Simulation summary

Within GGA-PBE, triclinic Fe4Pt4Ni3Pd (P1, #1) is found to have a mean interatomic distance between palladium and its 12 nearest neighbouring atoms of 2.678 Å.
Al5InGa2N6As2 (Imm2) was studied in PET-OMat-S (machine-learned potential), where its bulk modulus equals 118 GPa.
Within GGA-PBEsol, Au on the Ir site in rhombohedral IrCoSi4 (R-3m, #166) (1 in 4) is found to have an a of 3.870 Å, a c-axis length of 19.51 Å, an average nearest-neighbor distance at the 8-coordinate dopant site of 2.533 Å and an atomic volume change ΔΩ/Ω0 of 1.523 %.
Within PBE+D3(BJ), Te on the As site in rhombohedral Ga2AsBi (R3m, #160) (1 in 13) (remark: doubtful: it includes the strain energy of another functional's geometry) is found to have a substitutional energy of 0.11 eV.
Within TPSS, a neutral Bi-on-Se antisite (site 6 of 6) in a sheet of Bi3SbSe6 (20-atom cell) (remark: doubtful) is found to have a vacuum work function of 5.13 eV.
Within PBE+D3(BJ), a free-standing 2D crystal of orthorhombic ZrPbPBr (Pmn2_1, #31) (2 layers) is found to have an energy of cleavage of 0.43 J/m².
Within GGA-PBE, trigonal ZnCd5S6 (P31m, #157) is found to have a calculated band gap of 1.20 eV.
The (100) surface of TaNiAl2 (I-4m2) (9.4 Å film) was studied in DFT-LDA, where its average DOS within approximately ±0.2 eV of the Fermi level equals 0.725 states/eV per atom.
Within r²SCAN, SnGeO4 (P21/c) is found to have a calculated minimum direct band gap of 1.324 eV.
A (10-10) film of CaGa2 (about 8 Å thick, with In for the outermost Ga) was studied in r²SCAN (remark: doubtful), where its average DOS within approximately ±0.2 eV of the Fermi level equals 0.428 states/eV per atom.
Within PBE+D3(BJ), P substituting for S (next to 2 Pt and 1 Sn) in Sn2PtS2Se4 (Cm) (1 in 6) is found to have a substitutional energy of 0.93 eV.
Within HSE06@PBE, SnSe2 (I-42d) is found to have a calculated minimum direct band gap of 1.818 eV. Measurements on SnSe2 (CdI2 type, P-3m1) find a smallest direct gap of 1.62 eV (single crystal, 300 K, forbidden direct transitions, optical absorption edge).
Within GGA-PBE, the (110) face of zinc-blende cadmium sulphide (F-43m, #216) (10.4 Å film) is found to have a calculated minimum direct band gap of 1.547 eV. Measurements on bulk CdS (F-43m) find a band gap of 2.5 eV.
Within DFT-LDA, the (100) face of monoclinic CsNa3O2 (C2/m, #12) (20.1 Å film) is found to have an EA of 1.39 eV.
monoclinic Ti6C5N (C2/m, #12) was studied in DFT-LDA, where its E_f equals -1.17 eV atom⁻¹.
A neutral missing In atom (site 2 of 4) in trigonal In4Ga3AlN8 (P3m1, #156) (48-atom cell, from the pure elements) was studied in r²SCAN, where its ΔEf equals 6.29 eV.
A free-standing 2D crystal of monoclinic Sn2AsPCl2 (Pm, #6) (1 layer) was studied in SCAN (remark: doubtful), where its ionization energy equals 6.01 eV.
Within GGA-PBE, a neutral O interstitial in MoN (P63/mmc) (32-atom cell) is found to have an average DOS within approximately ±0.4 eV of the Fermi level of 0.377 states/eV per atom.
A (010) film of Ca2SnGe (about 9 Å thick (on the ordered crystal's own axes)) was studied in GGA-PBEsol, where its a equals 4.147 Å, its lattice parameter b equals 11.13 Å, its ⟨dNN⟩ equals 2.874 Å and its thickness between the outermost atoms equals 7.169 Å.
Within DFT-LDA, zinc-blende ZnTe is found to have a calculated minimum direct band gap of 0.866 eV. When it is measured, the band gap is 2.25 eV (zinc blende).
Within PBE+D3(BJ), a free-standing 2D crystal of monoclinic HfSSe (C2/m, #12) (3 layers) is found to have an energy of cleavage of 0.42 J/m².
Within rSCAN, rhombohedral AgAuSSe (R3m, #160) is found to have an average DOS within approximately ±0.2 eV of the Fermi level of 0.758 states/eV per atom and an average band velocity magnitude at EF of 5.008 10⁵ m/s.
P on the Te site in a sheet of BiSbSe2Te (1 in 7) was studied in HSE (remark: doubtful), where its ionization energy equals 5.95 eV.
Within GGA-PBE, the (100) face of tetragonal LaRhGe3 (I4mm, #107) (6.7 Å film) is found to have an average DOS within approximately ±0.2 eV of the Fermi level of 0.374 states/eV per atom.
monoclinic W3Mo2 (C2/m, #12) was studied in rev-vdW-DF2, where its average DOS within approximately ±0.2 eV of the Fermi level equals 0.520 states/eV per atom.
maldonite (Au2Bi) was studied in r²SCAN, where its a equals 8.030 Å. As measured, it has a = 7.958 Å (maldonite).
The (11-20) face of rhombohedral Sn5C4Ge (R3m, #160) (7.5 Å film) was studied in GGA-PBEsol, where its calculated minimum direct band gap equals 0.512 eV.
A neutral Cu vacancy in La2CuO4 (Cmce) (28-atom cell) was studied in GGA-PBE, where its average outward displacement of the defect's nearest neighbors equals 0.096 Å and its displacement d_max of the most displaced host atom equals 0.167 Å.
cubic AuGa2 (Fm-3m, #225) was studied in GGA-PBEsol, where its cell volume per atom equals 18.8 Å^3/atom. In experiments on it, the volume is 18.57 Å³/atom (diffraction).
The (010) face of monoclinic NbVO5 (Cm, #8) (5.5 Å film) was studied in HSE, where its calculated minimum direct band gap equals 3.463 eV.
A free-standing 2D crystal of rhombohedral TaSeTe (R3m, #160) (2 layers) was studied in PBE+D3(BJ), where its energy of cleavage equals 0.64 J/m².
Au on the Pd site (next to 3 Ca and 6 Pb) in hexagonal CaPdPb (P-62m, #189) (11.1% Au) was studied in GGA-PBEsol, where its average DOS within approximately ±0.4 eV of the Fermi level equals 0.474 states/eV per atom.